Calculated properties

CdLi₂GeSe₄ [I4̄]; HSE06 hybrid DFT; calculated energy band gap 2.84 eV; vs experiment: CdLi2GeSe4 (Pna21): band gap = 2.5 eV (powder, diffuse reflectance)
Rh₆Ge₄Bi [P6̄m2]; DFT (PBE); net spin moment 0.00 Bohr magnetons per atom